rosiaite-type SrSb$_{2}$O$_{6}$, -3.6% biaxial strain in the (0001) plane, other dimensions held by RPBE => calculated minimum direct energy gap 3.246 eV
monoclinic InTl$_{2}$GaSe$_{4}$ (space group P2/m) by DFT (PBEsol) => avg. NN distance at the In site (6 neighbors) 2.754 Å
trigonal PbSi$_{2}$C$_{3}$ (space group P3m1) by MACE-MPA-0 (machine-learned potential) => Hill-averaged shear modulus G$_{H}$ 89.32 GPa, aggregate Young's modulus Y (VRH) 232.1 GPa, elastic stiffness c11 322.2 GPa, elastic stiffness c12 90.84 GPa, elastic stiffness c13 133.7 GPa, elastic stiffness c33 393.5 GPa
Ti3W2Cu5 (space group P3m1), at 10 GPa by DFT (r2SCAN) => volume per atom 13.5 Å^3/atom
Au3PdSb (space group P2/m) by PET-OMat-S (machine-learned potential) (remark: without LO-TO splitting) => highest Γ-point phonon frequency 163 cm-1
MgCdZnO3 (space group P3m1) by DFT (r2SCAN) => electron effective mass 0.27 m_0
PbSi4C7 (space group P-6), +1.5% uniaxial strain along [1-100] by PET-OMat-S+D3(BJ) (machine-learned potential) => volume per atom 13.1 Å^3/atom
rhombohedral Si$_{5}$Ge$_{2}$Sn$_{3}$ (space group R3m), at 1.5 GPa by DFT (PBEsol) => volume per atom 23.9 Å^3/atom
trigonal InAlN$_{2}$ (space group P3m1), +0.8% biaxial strain in the (0001) plane by DFT (PBEsol) => strain energy 1.620 meV/atom, average in-plane normal stress (+ tensile, − compressive) 2.479 GPa
orthorhombic V$_{4}$Si$_{3}$Ge (space group Pmmm) by PET-OMAD-S (machine-learned potential) => lowest zone-center optical phonon frequency (negative if imaginary) -58.32 cm-1
In5N2As3 (space group C2), -1.5% biaxial strain in the (001) plane by AM05 => calculated band gap 0.00 eV
Al4PAs2Sb (space group Cm) by hybrid DFT (HSE06) => calculated minimum direct energy gap 1.690 eV
trigonal Pb$_{2}$SnSe$_{3}$ (space group P-3m1), at 3 GPa by DFT (PBE) (remark: without LO-TO splitting) => highest Γ-point phonon frequency 158 cm-1
zincblende ZnS (space group F-43m) by mBJ => calculated minimum direct energy gap 3.756 eV; vs measured: band gap = 3.85 eV (zincblende, 19 K, measured value quoted from literature)
hexagonal AgIn (space group P-6m2), +4.5% biaxial strain in the (0001) plane by DFT (PBE) => lowest zone-center optical phonon frequency (negative if imaginary) 70.07 cm-1
monoclinic NiPt$_{3}$Si$_{4}$ (space group Pm) by MACE-MPA-0 (machine-learned potential) => Hill-averaged shear modulus G$_{H}$ 71.05 GPa, aggregate Young's modulus Y (VRH) 188.2 GPa, isotropic Poisson ratio (VRH) 0.325, v$_{L}$ (polycrystal) 5.026 km s⁻¹, v$_{t}$ (polycrystal) 2.561 km s⁻¹, Debye temperature derived from elastic moduli 350.4 K